DFT results

Task: estimate the DFT-PBE result for trigonal Ti3SrBa2O9 [P-3m1].
Answer: E_f -3.11 eV atom⁻¹

When Sr2PdO3 (Immm) is measured, the volume is 15.05 Å³/atom (diffraction).
Q: What does DFT-PBE give for Sr2PdO3 [Immm]?
A: The volume per atom is 15.5 Å^3/atom.